Calculated properties

At the GGA-PBEsol level, AlB2-type hafnium diboride (remark: doubtful) shows a Drude plasma energy (along c) of 4.587 eV.
At the GGA-PBEsol level, rhombohedral CuO<sub>2</sub>Sc (at 2.5 GPa) shows a change in volume of -1.699 %.
At the MACE-MPA-0 (machine-learned potential) level, rhombohedral AsBGaSb (#160) shows a bulk modulus of 72 GPa.
Experimentally, PbSe (Fm-3m) at ambient pressure has a band gap of 0.27 eV (powder, diffuse reflectance). At the HSE06 hybrid DFT level, rock-salt lead monoselenide (at 8 GPa) (remark: doubtful: the step to a band edge, which was taken from another method's bands, may not hold here) shows a calculated band gap of 0.00 eV.